Relaxed structures from a DFT study of Se on O's site in MoO3 (Pnma)

They can include metastable forms and reference structures, such as a clean host or a free molecule. Learned potentials proposed many of the starting structures, and made any amorphous part.

A periodic cell (Mo32O95Se, charge -1, atomic moments summing to 0.9 μB), relaxed in r2SCAN+rVV10 with forces of up to 0.21 eV/Å left:
128
Lattice="0 7.3568 -7.8071 0 -7.3568 -7.8071 -13.7642 0 0" pbc="T T T"
Mo -5.387 0.919 -13.969
O -3.728 0.919 -13.791
O -5.898 -0.922 -13.666
O -1.3 -0.916 -13.74
O -7.716 0.919 -13.639
O -9.9 -0.979 -13.509
O -12.73 0.921 -13.536
Mo -8.233 -0.94 -13.376
Mo -1.505 -0.919 -12.012
Mo -1.505 2.758 -12.011
O -5.59 -2.753 -11.787
O -3.16 -0.924 -11.834
O -5.607 0.921 -11.787
O -3.159 2.762 -11.833
O -0.972 -2.758 -11.716
O -12.915 -0.924 -11.703
O -0.986 0.919 -11.693
O -12.914 2.76 -11.699
O -10.714 -2.75 -11.568
O -8.036 -0.913 -11.622
O -10.722 0.917 -11.631
O -8.036 2.752 -11.623
Mo -12.369 -2.76 -11.407
Mo -12.375 0.917 -11.422
Mo -5.376 -2.747 -10.064
Mo -5.382 0.92 -10.063
Mo -5.376 4.586 -10.064
O -3.716 -2.745 -9.887
O -3.722 0.919 -9.897
O -3.716 4.584 -9.887
O -5.89 -4.591 -9.769
O -1.308 -4.577 -9.839
O -5.896 -0.912 -9.756
O -1.268 -0.92 -9.835
O -5.896 2.752 -9.752
O -1.267 2.757 -9.836
O -9.9 -4.543 -9.674
O -12.604 -2.759 -9.681
O -7.687 -2.736 -9.739
O -12.566 0.917 -9.685
O -7.725 0.92 -9.715
O -12.603 4.602 -9.681
O -7.686 4.575 -9.741
O -9.948 -0.927 -9.635
O -9.948 2.766 -9.634
Mo -8.233 -4.573 -9.529
Mo -8.288 -0.915 -9.487
Mo -8.287 2.754 -9.487
Mo -1.538 -4.575 -8.115
Mo -1.497 -0.908 -8.111
Mo -1.497 2.748 -8.111
Mo -1.537 6.415 -8.115
O -5.601 -6.44 -7.886
O -3.194 -4.558 -7.937
O -5.594 -2.752 -7.885
O -3.153 -0.891 -7.942
O -5.602 0.917 -7.883
O -3.152 2.73 -7.942
O -5.594 4.594 -7.885
O -3.193 6.397 -7.937
O -1.067 -6.437 -7.827
O -13.005 -4.569 -7.811
O -8.039 -4.576 -7.757
O -0.996 -2.741 -7.797
O -12.89 -0.921 -7.806
O -0.942 0.92 -7.805
O -12.89 2.759 -7.81
O -0.995 4.58 -7.797
O -13.002 6.408 -7.807
O -8.038 6.414 -7.757
Se -10.385 -6.435 -7.676
O -10.736 -2.816 -7.678
O -8.08 -0.925 -7.723
O -10.691 0.921 -7.673
O -8.079 2.765 -7.723
O -10.734 4.651 -7.677
Mo -12.549 -6.437 -7.469
Mo -12.39 -2.769 -7.499
Mo -12.347 0.919 -7.507
Mo -12.389 4.606 -7.499
Mo -5.381 -2.748 -6.161
Mo -5.386 0.92 -6.159
Mo -5.381 4.589 -6.161
O -3.722 -2.746 -5.982
O -3.727 0.919 -5.983
O -3.722 4.584 -5.982
O -5.898 -4.595 -5.864
O -1.3 -4.603 -5.932
O -5.9 -0.916 -5.856
O -1.265 -0.908 -5.934
O -1.264 2.746 -5.934
O -5.9 2.756 -5.86
O -12.601 -2.761 -5.767
O -7.692 -2.752 -5.823
O -12.568 0.922 -5.779
O -7.733 0.92 -5.827
O -12.601 4.594 -5.767
O -7.693 4.59 -5.823
O -9.899 -4.541 -5.703
O -9.958 -0.929 -5.709
O -9.958 2.768 -5.712
Mo -8.232 -4.579 -5.57
Mo -8.295 -0.916 -5.601
Mo -8.295 2.755 -5.603
Mo -1.498 -0.92 -4.21
Mo -1.498 2.759 -4.21
O -5.589 -2.77 -3.98
O -3.155 -0.918 -4.047
O -5.6 0.921 -3.982
O -3.155 2.756 -4.048
O -0.972 -2.759 -3.909
O -12.91 -0.922 -3.903
O -0.974 0.92 -3.897
O -12.909 2.759 -3.899
O -10.714 -2.766 -3.762
O -8.042 -0.927 -3.841
O -8.044 2.766 -3.842
O -10.721 0.918 -3.697
Mo -12.369 -2.76 -3.6
Mo -12.384 0.918 -3.585
Mo -5.387 0.92 -2.259
O -3.727 0.919 -2.079
O -5.891 -0.926 -1.966
O -1.307 -0.94 -2.031
O -9.9 -0.975 -1.867
O -12.671 0.917 -1.874
O -7.703 0.919 -1.932
Mo -8.233 -0.945 -1.721

A periodic cell (Mo32O95Se, charge +1, atomic moments summing to 0.7 μB), relaxed in r2SCAN+rVV10 with forces of up to 0.18 eV/Å left:
128
Lattice="0 7.3568 -7.8071 0 -7.3568 -7.8071 -13.7642 0 0" pbc="T T T"
Mo -5.383 0.919 -13.975
O -1.287 -0.909 -13.751
O -3.728 0.918 -13.797
O -5.927 -0.925 -13.667
O -7.706 0.919 -13.666
O -9.89 -0.845 -13.561
O -12.587 0.922 -13.598
Mo -8.224 -0.925 -13.342
Mo -1.484 -0.923 -12.02
Mo -1.484 2.762 -12.019
O -5.615 -2.752 -11.797
O -3.138 -0.917 -11.842
O -5.627 0.921 -11.795
O -3.139 2.754 -11.842
O -0.95 -2.758 -11.721
O -12.893 -0.91 -11.699
O -0.929 0.92 -11.724
O -12.893 2.749 -11.697
O -10.692 -2.741 -11.557
O -8.067 -0.917 -11.619
O -10.725 0.919 -11.58
O -8.065 2.755 -11.62
Mo -12.351 -2.755 -11.396
Mo -12.377 0.92 -11.35
Mo -5.382 -2.744 -10.073
Mo -5.396 0.92 -10.069
Mo -5.381 4.582 -10.073
O -3.726 -2.738 -9.91
O -3.74 0.918 -9.914
O -3.725 4.576 -9.909
O -5.911 -4.589 -9.775
O -1.305 -4.566 -9.837
O -7.753 -2.747 -9.775
O -5.937 -0.915 -9.762
O -1.257 -0.905 -9.837
O -1.258 2.742 -9.838
O -5.936 2.753 -9.757
O -7.752 4.583 -9.776
O -12.588 -2.75 -9.673
O -7.776 0.919 -9.749
O -12.59 4.593 -9.673
O -9.895 -4.667 -9.629
O -9.957 -0.921 -9.608
O -12.558 0.918 -9.63
O -9.957 2.759 -9.606
Mo -8.218 -4.584 -9.486
Mo -8.301 -0.915 -9.443
Mo -8.301 2.751 -9.442
Mo -1.544 -4.549 -8.119
Mo -1.501 -0.895 -8.115
Mo -1.502 2.734 -8.116
Mo -1.544 6.388 -8.12
O -3.158 -0.878 -7.957
O -3.158 2.715 -7.958
O -5.6 -6.44 -7.893
O -1.009 -6.437 -7.851
O -3.2 -4.572 -7.946
O -5.618 -2.75 -7.895
O -5.632 0.917 -7.891
O -5.618 4.593 -7.895
O -3.2 6.41 -7.945
O -13.023 -4.559 -7.807
O -8.005 -4.591 -7.759
O -1.004 -2.732 -7.796
O -12.873 -0.919 -7.785
O -0.932 0.92 -7.793
O -12.874 2.758 -7.787
O -1.005 4.57 -7.796
O -13.024 6.399 -7.804
O -8.004 6.429 -7.76
Se -10.382 -6.436 -7.697
O -10.727 -2.842 -7.667
O -8.074 -0.93 -7.719
O -8.073 2.768 -7.719
O -10.729 4.681 -7.667
O -10.681 0.92 -7.626
Mo -12.668 -6.436 -7.498
Mo -12.382 -2.759 -7.486
Mo -12.338 0.92 -7.468
Mo -12.384 4.597 -7.486
Mo -5.388 -2.745 -6.17
Mo -5.4 0.919 -6.167
Mo -5.389 4.585 -6.17
O -3.732 -2.741 -6.004
O -3.744 0.919 -6.004
O -3.734 4.58 -6.003
O -5.924 -4.593 -5.864
O -1.287 -4.609 -5.943
O -7.755 -2.762 -5.858
O -5.936 -0.918 -5.857
O -1.25 -0.901 -5.935
O -7.784 0.919 -5.861
O -1.251 2.74 -5.935
O -5.938 2.757 -5.862
O -7.757 4.6 -5.859
O -9.89 -4.667 -5.751
O -12.587 -2.764 -5.756
O -12.589 4.6 -5.757
O -9.961 -0.941 -5.706
O -12.576 0.921 -5.744
O -9.962 2.779 -5.71
Mo -8.303 -0.92 -5.56
Mo -8.304 2.757 -5.561
Mo -8.224 -4.593 -5.535
Mo -1.483 -0.914 -4.213
Mo -1.483 2.754 -4.213
O -3.14 -0.912 -4.058
O -3.139 2.751 -4.057
O -5.613 -2.772 -3.99
O -5.613 0.921 -3.992
O -0.951 -2.759 -3.913
O -12.878 -0.916 -3.878
O -0.944 0.92 -3.875
O -12.878 2.755 -3.876
O -8.05 -0.926 -3.837
O -10.689 0.919 -3.767
O -8.054 2.765 -3.838
O -10.692 -2.773 -3.747
Mo -12.351 -2.763 -3.588
Mo -12.344 0.919 -3.59
Mo -5.38 0.92 -2.27
O -3.723 0.919 -2.101
O -1.305 -0.951 -2.03
O -5.911 -0.929 -1.973
O -7.7 0.919 -1.97
O -9.894 -0.855 -1.825
O -12.541 0.918 -1.841
Mo -8.218 -0.937 -1.68

A periodic cell (Mo32O95Se, charge +3, atomic moments summing to 0.9 μB), relaxed in r2SCAN+rVV10 with forces of up to 0.18 eV/Å left:
128
Lattice="0 7.3568 -7.8071 0 -7.3568 -7.8071 -13.7642 0 0" pbc="T T T"
O -9.81 -0.503 -14.106
Mo -5.381 0.974 -13.962
O -1.254 -0.935 -13.764
O -3.734 0.898 -13.773
O -12.464 0.896 -13.666
O -7.643 0.955 -13.692
O -6.048 -0.918 -13.608
Mo -8.099 -0.9 -13.403
Mo -1.445 -0.936 -12.028
Mo -1.45 2.751 -12.029
O -3.102 -0.918 -11.852
O -3.108 2.745 -11.861
O -5.65 -2.739 -11.809
O -0.885 0.906 -11.752
O -5.659 0.955 -11.792
O -0.915 -2.774 -11.72
O -12.866 -0.924 -11.732
O -8.318 -0.85 -11.728
O -12.84 2.727 -11.723
O -10.656 -2.722 -11.594
O -10.677 0.864 -11.594
O -8.128 2.754 -11.617
Mo -12.318 -2.762 -11.406
Mo -12.331 0.899 -11.362
Mo -5.383 -2.711 -10.079
Mo -5.426 0.933 -10.063
Mo -5.371 4.564 -10.065
O -3.734 -2.687 -9.936
O -3.776 0.918 -9.913
O -3.722 4.566 -9.921
O -5.888 -4.553 -9.759
O -1.275 -4.586 -9.82
O -7.815 -2.719 -9.816
O -6 -0.897 -9.797
O -1.227 -0.914 -9.846
O -7.819 0.914 -9.75
O -1.246 2.708 -9.847
O -7.914 4.625 -9.777
O -12.531 -2.744 -9.686
O -5.983 2.779 -9.738
O -12.578 4.545 -9.685
O -9.988 -0.916 -9.56
O -12.518 0.893 -9.648
O -10.011 2.701 -9.59
O -9.901 -4.782 -9.508
Mo -8.233 -4.558 -9.46
Mo -8.338 -0.915 -9.385
Mo -8.362 2.722 -9.434
Mo -1.522 -4.529 -8.107
Mo -1.476 -0.905 -8.126
Mo -1.494 2.699 -8.127
Mo -1.535 6.331 -8.108
O -3.135 -0.884 -7.974
O -3.154 2.69 -7.967
O -5.584 -6.457 -7.878
O -3.182 -4.561 -7.948
O -5.629 -2.688 -7.896
O -5.68 0.908 -7.887
O -5.638 4.638 -7.881
O -3.193 6.394 -7.942
O -0.957 -6.454 -7.828
O -12.947 -4.556 -7.828
O -7.932 -4.523 -7.756
O -0.979 -2.738 -7.793
O -12.851 -0.936 -7.791
O -0.911 0.899 -7.791
O -12.87 2.721 -7.802
O -1.01 4.529 -7.796
O -12.998 6.323 -7.83
O -7.752 6.403 -7.804
Se -10.147 -6.731 -7.675
O -10.669 -2.83 -7.658
O -8.098 -0.931 -7.674
O -8.115 2.777 -7.712
O -10.693 4.621 -7.681
O -10.662 0.907 -7.613
Mo -12.741 -6.485 -7.537
Mo -12.329 -2.776 -7.487
Mo -12.323 0.89 -7.459
Mo -12.355 4.544 -7.497
Mo -5.387 -2.701 -6.171
Mo -5.418 0.914 -6.165
Mo -5.392 4.56 -6.153
O -1.248 -4.621 -5.956
O -3.738 -2.692 -6.009
O -3.767 0.908 -6.024
O -3.745 4.577 -6.005
O -5.914 -4.556 -5.87
O -1.233 -0.911 -5.934
O -1.241 2.716 -5.932
O -5.974 2.772 -5.872
O -7.876 4.642 -5.865
O -9.881 -4.761 -5.838
O -12.543 -2.769 -5.757
O -7.8 -2.735 -5.801
O -5.98 -0.9 -5.807
O -7.835 0.913 -5.828
O -12.56 4.554 -5.769
O -10.012 -0.944 -5.735
O -12.558 0.9 -5.734
O -10.011 2.744 -5.688
Mo -8.238 -4.576 -5.534
Mo -8.374 -0.915 -5.517
Mo -8.361 2.732 -5.548
Mo -1.453 -0.924 -4.214
Mo -1.454 2.739 -4.211
O -5.631 -2.772 -3.975
O -3.111 -0.911 -4.048
O -5.614 0.962 -3.988
O -3.114 2.744 -4.043
O -0.923 -2.776 -3.914
O -12.862 -0.928 -3.856
O -0.91 0.907 -3.86
O -12.836 2.731 -3.854
O -8.246 -0.881 -3.753
O -10.664 0.867 -3.779
O -8.099 2.78 -3.829
O -10.654 -2.741 -3.717
Mo -12.322 -2.781 -3.593
Mo -12.316 0.9 -3.577
Mo -5.375 0.971 -2.271
O -3.726 0.901 -2.093
O -1.289 -0.964 -2.012
O -5.996 -0.923 -2.015
O -7.644 0.958 -1.949
O -12.448 0.887 -1.807
Mo -8.072 -0.915 -1.673
O -9.863 -0.414 -1.321

A periodic cell (Mo32O95Se), relaxed in r2SCAN+rVV10 with forces of up to 0.13 eV/Å left:
128
Lattice="0 7.3568 -7.8071 0 -7.3568 -7.8071 -13.7642 0 0" pbc="T T T"
Se -7.998 0.923 -14.37
Mo -5.237 0.919 -13.942
O -5.788 -0.929 -13.661
O -1.226 -0.921 -13.736
O -3.587 0.915 -13.67
O -12.565 0.922 -13.577
O -10.189 -1.184 -13.426
Mo -8.527 -1.164 -13.312
Mo -1.449 -0.924 -12.01
Mo -1.45 2.764 -12.01
O -5.61 -2.787 -11.787
O -3.104 -0.964 -11.833
O -5.667 0.922 -11.814
O -3.105 2.801 -11.835
O -0.917 -2.762 -11.712
O -12.849 -0.925 -11.708
O -0.924 0.92 -11.703
O -8.16 2.691 -11.651
O -12.847 2.763 -11.704
O -8.158 -0.853 -11.65
O -10.668 0.916 -11.595
O -10.684 -2.82 -11.506
Mo -12.344 -2.77 -11.389
Mo -12.324 0.918 -11.407
Mo -5.42 -2.765 -10.057
Mo -5.422 0.92 -10.086
Mo -5.421 4.604 -10.056
O -3.765 -2.777 -9.872
O -7.786 -2.72 -9.868
O -3.763 0.921 -9.948
O -7.787 4.558 -9.866
O -3.766 4.616 -9.871
O -1.235 -4.594 -9.832
O -5.949 -0.918 -9.786
O -1.219 -0.924 -9.837
O -5.95 2.758 -9.781
O -1.22 2.763 -9.837
O -9.997 -4.589 -9.669
O -5.977 -4.604 -9.727
O -12.601 -2.759 -9.67
O -12.538 0.917 -9.68
O -7.766 0.919 -9.729
O -12.602 4.602 -9.67
O -9.977 -0.905 -9.607
O -9.977 2.743 -9.607
Mo -8.347 -4.55 -9.472
Mo -8.318 -0.916 -9.451
Mo -8.318 2.753 -9.451
Mo -1.457 -4.595 -8.107
Mo -1.465 -0.914 -8.114
Mo -1.465 2.754 -8.115
Mo -1.457 6.435 -8.107
O -3.122 -0.898 -7.973
O -3.123 2.738 -7.97
O -5.362 -6.441 -7.872
O -3.113 -4.607 -7.936
O -5.642 -2.731 -7.881
O -5.592 0.917 -7.897
O -5.643 4.574 -7.881
O -3.113 6.444 -7.938
O -0.923 -6.437 -7.806
O -12.873 -4.594 -7.797
O -0.937 -2.755 -7.797
O -12.875 -0.913 -7.805
O -0.93 0.92 -7.81
O -12.876 2.75 -7.809
O -0.937 4.594 -7.797
O -12.871 6.431 -7.793
O -10.704 -6.434 -7.689
O -8.207 -4.268 -7.746
O -10.697 -2.728 -7.7
O -8.085 -0.957 -7.727
O -10.674 0.921 -7.651
O -8.086 2.794 -7.727
O -10.698 4.562 -7.7
O -8.203 6.11 -7.744
Mo -12.36 -6.438 -7.497
Mo -12.35 -2.749 -7.497
Mo -12.333 0.919 -7.498
Mo -12.35 4.585 -7.498
Mo -5.36 -2.756 -6.159
Mo -5.38 0.919 -6.168
Mo -5.363 4.597 -6.159
O -3.702 -2.692 -6.03
O -3.725 0.919 -5.969
O -3.705 4.536 -6.028
O -5.778 -4.588 -5.861
O -1.225 -4.598 -5.928
O -1.245 -0.912 -5.936
O -7.745 0.919 -5.935
O -1.244 2.751 -5.935
O -12.549 -2.742 -5.769
O -7.72 -2.669 -5.787
O -5.927 -0.899 -5.841
O -12.567 0.922 -5.774
O -5.927 2.738 -5.846
O -7.721 4.506 -5.787
O -12.549 4.576 -5.769
O -9.947 -0.906 -5.71
O -9.949 2.743 -5.71
O -10.194 -4.336 -5.616
Mo -8.532 -4.354 -5.505
Mo -8.29 -0.863 -5.534
Mo -8.292 2.701 -5.536
Mo -1.462 -0.918 -4.21
Mo -1.462 2.759 -4.209
O -5.61 -2.736 -3.98
O -3.117 -0.934 -4.033
O -5.696 0.921 -3.958
O -3.117 2.773 -4.035
O -0.918 -2.755 -3.905
O -12.881 -0.914 -3.901
O -0.939 0.92 -3.897
O -12.879 2.751 -3.898
O -8.078 -0.81 -3.801
O -10.684 0.917 -3.767
O -8.078 2.648 -3.803
O -10.684 -2.693 -3.699
Mo -12.344 -2.748 -3.581
Mo -12.341 0.918 -3.595
Mo -5.407 0.921 -2.243
O -3.745 0.921 -2.17
O -1.234 -0.925 -2.024
O -9.997 -0.929 -1.859
O -5.977 -0.912 -1.924
O -12.567 0.917 -1.87
Mo -8.347 -0.967 -1.663
O -7.835 0.92 -1.697

A periodic cell (Mo32O95Se, charge +2), relaxed in r2SCAN+rVV10 with forces of up to 0.23 eV/Å left:
128
Lattice="0 7.3568 -7.8071 0 -7.3568 -7.8071 -13.7642 0 0" pbc="T T T"
O -3.768 0.92 -13.899
O -1.224 -0.912 -13.725
O -5.961 -0.948 -13.575
O -12.57 0.922 -13.592
O -9.998 -1.029 -13.529
Mo -5.374 0.921 -13.529
Mo -8.346 -1.158 -13.345
Mo -1.445 -0.918 -12.004
Mo -1.445 2.759 -12.003
O -5.607 -2.805 -11.762
O -3.111 -0.884 -11.835
O -3.111 2.724 -11.834
O -0.929 -2.759 -11.704
O -12.866 -0.921 -11.713
O -8.059 -0.776 -11.681
O -5.588 0.921 -11.72
O -0.91 0.92 -11.693
O -8.059 2.616 -11.681
O -12.865 2.758 -11.709
O -10.662 -2.744 -11.58
O -10.676 0.918 -11.624
Mo -12.325 -2.757 -11.407
Mo -12.331 0.918 -11.406
Mo -5.396 -2.788 -10.037
Mo -5.396 4.627 -10.036
O -3.748 -2.84 -9.87
O -7.805 -2.682 -9.937
O -7.806 4.521 -9.934
O -3.749 4.68 -9.869
O -1.223 -4.599 -9.827
O -5.863 -0.907 -9.771
O -1.227 -0.926 -9.826
Mo -5.333 0.919 -9.816
O -3.684 0.919 -9.825
O -5.863 2.747 -9.766
O -1.226 2.764 -9.826
O -6.045 -4.605 -9.71
O -10.043 -4.537 -9.708
O -12.545 -2.753 -9.685
O -12.526 0.917 -9.68
O -7.718 0.919 -9.717
O -12.545 4.596 -9.685
Mo -8.391 -4.504 -9.583
O -9.981 -0.862 -9.646
O -9.98 2.699 -9.645
Mo -8.331 -0.896 -9.484
Mo -8.331 2.734 -9.483
Mo -1.438 -4.595 -8.103
Mo -1.444 -0.923 -8.102
Mo -1.444 2.763 -8.103
Mo -1.437 6.436 -8.103
O -3.095 -4.588 -7.921
O -5.634 -2.747 -7.862
O -3.107 -0.937 -7.934
O -5.565 0.917 -7.873
O -3.107 2.777 -7.935
O -5.635 4.59 -7.862
O -3.095 6.427 -7.92
O -0.904 -6.436 -7.801
O -12.849 -4.599 -7.808
O -8.156 -4.255 -7.849
O -0.907 -2.759 -7.795
O -8.088 -0.962 -7.752
O -12.865 -0.916 -7.804
O -0.928 0.92 -7.804
O -12.866 2.753 -7.808
O -8.087 2.8 -7.75
O -0.906 4.598 -7.795
O -8.158 6.095 -7.848
O -12.848 6.437 -7.804
O -10.67 -2.724 -7.686
O -10.664 0.921 -7.66
O -10.67 4.56 -7.687
O -10.665 -6.435 -7.648
Mo -12.341 -6.438 -7.499
Mo -12.328 -2.752 -7.504
Mo -12.325 0.919 -7.499
Mo -12.328 4.587 -7.504
O -6.361 -6.438 -7.413
Se -8.111 -6.438 -6.929
Mo -5.364 -2.745 -6.137
Mo -5.295 0.919 -6.093
Mo -5.364 4.585 -6.137
O -3.715 -2.786 -5.985
O -7.735 0.919 -5.969
O -3.648 0.92 -5.988
O -3.715 4.625 -5.986
O -1.225 -4.606 -5.918
O -1.23 -0.917 -5.92
O -1.23 2.756 -5.92
O -5.961 -4.568 -5.769
O -12.542 -2.759 -5.779
O -7.712 -2.625 -5.812
O -5.849 -0.884 -5.841
O -12.552 0.922 -5.777
O -5.849 2.723 -5.845
O -7.713 4.465 -5.812
O -12.542 4.593 -5.779
O -9.996 -4.49 -5.722
O -9.998 -0.885 -5.738
O -9.997 2.724 -5.739
Mo -8.348 -0.839 -5.601
Mo -8.347 2.678 -5.602
Mo -8.344 -4.359 -5.538
Mo -1.444 -0.912 -4.196
Mo -1.443 2.753 -4.196
O -5.607 -2.715 -3.954
O -3.104 -0.868 -4.013
O -5.575 0.921 -3.984
O -3.103 2.709 -4.014
O -0.929 -2.757 -3.897
O -12.852 -0.923 -3.901
O -8.091 -0.814 -3.862
O -0.893 0.92 -3.89
O -8.091 2.653 -3.862
O -12.851 2.76 -3.898
O -10.662 -2.772 -3.774
O -10.663 0.918 -3.783
Mo -12.324 -2.762 -3.6
Mo -12.322 0.918 -3.597
Mo -5.592 0.92 -2.247
O -1.223 -0.919 -2.019
O -10.044 -0.98 -1.901
O -6.046 -0.911 -1.905
O -12.522 0.917 -1.87
Mo -8.391 -1.012 -1.776
O -7.883 0.92 -1.837
O -3.993 0.919 -1.803

A periodic cell (Mo32O95Se, charge -2), relaxed in r2SCAN+rVV10 with forces of up to 0.12 eV/Å left:
128
Lattice="0 7.3568 -7.8071 0 -7.3568 -7.8071 -13.7642 0 0" pbc="T T T"
Mo -5.176 0.92 -13.969
O -3.503 0.92 -13.842
O -5.637 -0.936 -13.67
O -1.23 -0.924 -13.734
O -12.566 0.921 -13.583
O -10.318 -1.095 -13.521
Mo -8.659 -1.23 -13.433
Se -7.718 0.918 -13.115
Mo -1.451 -0.921 -11.997
Mo -1.451 2.761 -11.996
O -5.656 -2.798 -11.786
O -3.108 -0.928 -11.829
O -5.292 0.922 -11.771
O -3.108 2.767 -11.828
O -0.931 -2.763 -11.727
O -12.862 -0.927 -11.695
O -0.917 0.92 -11.719
O -12.862 2.763 -11.692
O -8.331 -1.338 -11.645
O -10.673 0.917 -11.582
O -8.33 3.177 -11.644
O -10.695 -2.847 -11.542
Mo -12.35 -2.775 -11.415
Mo -12.33 0.918 -11.423
Mo -5.441 -2.757 -10.057
Mo -5.441 4.597 -10.057
O -7.826 0.92 -10.007
Mo -5.324 0.92 -10.039
O -3.78 -2.769 -9.906
O -3.78 4.608 -9.905
O -1.234 -4.593 -9.829
O -5.936 -0.902 -9.825
O -1.23 -0.928 -9.835
O -5.935 2.741 -9.82
O -1.229 2.766 -9.835
O -5.958 -4.605 -9.72
O -12.588 -2.762 -9.678
O -12.552 0.917 -9.683
O -3.684 0.919 -9.729
O -12.587 4.603 -9.678
O -9.975 -4.618 -9.641
O -7.734 -2.778 -9.619
O -10.034 -0.91 -9.614
Mo -8.367 -0.91 -9.568
O -10.034 2.748 -9.613
Mo -8.367 2.749 -9.568
O -7.735 4.616 -9.619
Mo -8.326 -4.595 -9.426
Mo -1.454 -4.592 -8.092
Mo -1.461 -0.921 -8.098
Mo -1.462 2.761 -8.098
Mo -1.454 6.432 -8.092
O -3.118 -0.954 -7.952
O -3.119 2.794 -7.952
O -5.536 -6.439 -7.858
O -3.113 -4.555 -7.939
O -5.565 -2.714 -7.875
O -5.648 0.916 -7.895
O -5.565 4.558 -7.875
O -3.112 6.395 -7.939
O -0.934 -6.437 -7.822
O -12.868 -4.598 -7.783
O -0.913 -2.757 -7.811
O -12.885 -0.912 -7.793
O -8.085 -0.796 -7.825
O -0.947 0.92 -7.825
O -8.085 2.633 -7.825
O -12.886 2.749 -7.796
O -0.912 4.596 -7.811
O -12.867 6.434 -7.781
O -10.671 -6.436 -7.655
O -10.689 -2.722 -7.709
O -10.676 0.92 -7.662
O -10.689 4.558 -7.71
O -8.247 -4.546 -7.619
O -8.247 6.383 -7.62
Mo -12.33 -6.438 -7.514
Mo -12.345 -2.749 -7.521
Mo -12.331 0.918 -7.518
Mo -12.345 4.585 -7.521
Mo -5.383 0.919 -6.17
Mo -5.334 -2.749 -6.149
Mo -5.334 4.59 -6.148
O -3.678 -2.638 -5.964
O -3.719 0.919 -6.019
O -3.678 4.477 -5.963
O -5.639 -4.58 -5.868
O -1.232 -4.594 -5.927
O -7.697 -2.648 -5.944
O -1.255 -0.908 -5.928
O -1.255 2.747 -5.928
O -7.697 4.487 -5.945
O -12.555 -2.735 -5.779
O -5.909 -0.89 -5.838
O -12.565 0.921 -5.778
O -7.696 0.92 -5.827
O -5.909 2.73 -5.841
O -9.933 2.752 -5.751
O -12.555 4.568 -5.779
O -10.318 -4.424 -5.713
O -9.934 -0.913 -5.75
Mo -8.659 -4.289 -5.625
Mo -8.271 -0.876 -5.569
Mo -8.271 2.715 -5.57
Mo -1.466 -0.912 -4.19
Mo -1.466 2.752 -4.189
O -5.656 -2.724 -3.979
O -3.122 -0.891 -4.009
O -5.622 0.921 -3.958
O -3.121 2.729 -4.009
O -0.931 -2.753 -3.92
O -12.896 -0.911 -3.884
O -0.926 0.92 -3.904
O -12.895 2.747 -3.882
O -8.092 -0.918 -3.812
O -10.678 0.917 -3.788
O -8.092 2.757 -3.812
O -10.695 -2.669 -3.734
Mo -12.35 -2.745 -3.607
Mo -12.334 0.918 -3.614
Mo -5.418 0.92 -2.234
O -3.758 0.919 -2.06
O -1.234 -0.925 -2.021
O -5.959 -0.912 -1.917
O -12.541 0.917 -1.869
O -9.975 -0.9 -1.833
O -7.749 0.919 -1.796
Mo -8.326 -0.923 -1.619
